- monoclinic TiO(SO4) (titanyl sulfate) (space group C2/c): r2SCAN density 3.16 g/cm³, energy above competing phases -37 meV/atom, cohesive energy 5.34 eV/atom [observed: TiO(SO4) (orthorhombic, Pmn21): density 2.96 g/cm³]
- monoclinic AgCuTiTe3 (space group C2/m): r2SCAN lattice thermal conductivity along a at 300 K by the Boltzmann equation in r2SCAN 1.12 W/(m K), lattice thermal conductivity along b at 300 K by the Boltzmann equation in r2SCAN 1.95 W/(m K), lattice thermal conductivity along c at 300 K by the Boltzmann equation in r2SCAN 1.35 W/(m K), free path beyond which half of the heat is carried at 300 K by the Boltzmann equation in r2SCAN 48.6 nm, mean lattice thermal conductivity with one isotope of each element at 300 K by the Boltzmann equation in r2SCAN 1.50 W/(m K), share of the heat-carrying phonons' scattering that is by four-phonon collisions at 300 K by the Boltzmann equation in r2SCAN 9.0 %
- tetragonal ZnBeTe2 (space group I-42d): HSE06 calculated least direct gap 2.85 eV, density 5.38 g/cm³, energy above competing phases 11 meV/atom
- NaCaMgFeSi4O12 (space group C2): r2SCAN+U (remark: without LO-TO splitting) top optical phonon 1048 cm⁻¹
- monoclinic Y8P4S3 (space group C2/m): anisotropic Eliashberg theory in r2SCAN superconducting temperature by anisotropic Eliashberg theory in r2SCAN, with any correction for spin-orbit coupling 0.1 K
- trigonal Mg2GeO4 (magnesium orthogermanate) (space group P-3m1): r2SCAN volume 11.0 Å³ per atom [observed: Mg2GeO4 (Fd-3m): volume 10.01 Å³/atom (diffraction)]
- Tm4ZrN5 (space group I4/m), (310) surface: r2SCAN surface energy 1.37 J/m²
- In4Se3 (space group Pnnm), (010) surface: r2SCAN ionization potential 5.14 eV
- orthorhombic BaCrO4 (barium chromate) (space group Pnma): HSE06, on the structure from r2SCAN, of the electrons alone, at long wavelengths birefringence in HSE06 0.008, refractive index in HSE06 1.825 [observed: refractive index 1.96 (hashemite, at 589 nm, orthorhombic)]
- orthorhombic LaIrIn2 (space group Cmcm): r2SCAN energy of formation -0.70 eV per atom
- Rh3HgPbS2 (space group R-3m), gap: HSE06, wavelength: 365, period: 100, width: 30, height: 150: an index that was given by hand (remark: with an index that was given by hand) wire-grid extinction ratio at 365 nm 25.8 dB, wire-grid transmittance at 365 nm 66 %, film's refractive index n at 365 nm 2.14, film's extinction coefficient k at 365 nm 2.57
- triclinic AuSCl (space group P-1): rev-vdW-DF2 calculated least direct gap 0.66 eV